Calculated properties

When the Sn_Ge× defect in ordered Si₀.₅Ge₀.₂₅Sn₀.₂₅ [P3m1] (36-atom cell, from the pure elements) is calculated with MACE-MPA-0 (machine-learned potential), the formation energy is 0.13 eV.
When a thin (100)-oriented layer of Al1 Mn2 Sb1 (about 10 Å thick (on the ordered crystal's own axes), with Pb for the outermost Sb) is calculated with r²SCAN, the WF is 4.20 eV.
We ran PET-OMat-S+D3(BJ) (machine-learned potential) on Bi1 In1 S3 [Cm] and found that its mean atomic volume is 23.5 Å^3/atom.
We ran PBEsol on Ti substituting for Zr in ZrNb3C4 [R-3m] (1 in 4) and found that its lattice parameter a is 3.166 Å, its unit-cell edge length c is 31.09 Å, its mean dopant–neighbour distance over the 6 closest atoms is 2.231 Å and its atomic volume change ΔΩ/Ω_0 is -1.318 %.
When a (100)-oriented alpha-moly disilicide surface [I4/mmm] (4.8 Å film) is calculated with LDA, the density of electronic states g(E) within roughly 0.2 eV on either side of the Fermi level is 0.842 states/eV per atom.
When a neutral Te vacancy in Cs4HgCdTe2 [R-3m] (under -2% of biaxial strain in the (0001) plane ({111} on the underlying cubic axes), 32-atom cell) is calculated with PBE, the avg. 1NN radial relaxation around the defect (+ outward, − inward) is 0.024 Å and the displacement d_max of the most displaced host atom is 0.176 Å.
We ran PBE on a (112̄0)-oriented ordered Mg₀.₇₅Zn₀.₂₅O surface [R3̄m] (4.5 Å film) and found that its computed VBM–CBM gap is 0.60 eV.
We ran SevenNet-0 (machine-learned potential) on the (110) surface of Ni2ZnGa [P4/mmm] (4.0 Å film) and found that its surface energy γ is 1.29 J/m².
When In substituting for Pd in PtPdSi [C2/m] (1 in 8) is calculated with PBEsol, the density of electronic states g(E) within roughly 0.4 eV on either side of the Fermi level is 0.473 states/eV per atom.
We ran PET-OMat-S (machine-learned potential) on Cd1 O7 V2 Zn1 [C2] and found that its mean atomic volume is 13.8 Å^3/atom.
When C1 N5 Ta2 W4 [Cm] is calculated with PBEsol, the computed VBM–CBM gap is 0.00 eV.
We ran rVV10 on the Se_Sb× defect (site 3 of 3) in Bi1 Ge1 Sb3 Se7 [P3m1] (36-atom cell) (remark: doubtful: the moment doesn't fit the electron count, so bands are partly filled on this k-mesh) and found that its total magnetization of the cell is 0.538 μ_B and its largest local magnetic moment (spin contribution) is 0.052 μ_B.
When the (11-20) surface of Cd2SSe [R3m] (6.3 Å film) is calculated with AM05, the computed direct band gap is 1.814 eV.
When the As_Te defect in ordered CdSe₀.₅Te₀.₅ [P3m1] (1 in 9) is calculated with PBEsol, the lattice parameter a is 4.410 Å, the unit-cell edge length c is 7.300 Å, the mean dopant–neighbour distance over the 4 closest atoms is 2.572 Å and the atomic volume change ΔΩ/Ω_0 is -1.394 %.
We ran LDA on a sheet of 3R-NbSe2 [R3m] (3 layers) (remark: doubtful: the result may have an error that comes from the set-up or the analysis) and found that its WF is 5.87 eV. Experiment gives NbSe2 (P63/mmc) a work function of 5.9 eV.
We ran PBE+D3(BJ) on W2MoVS8 [Pmm2] and found that its density of electronic states g(E) within roughly 0.4 eV on either side of the Fermi level is 0.235 states/eV per atom.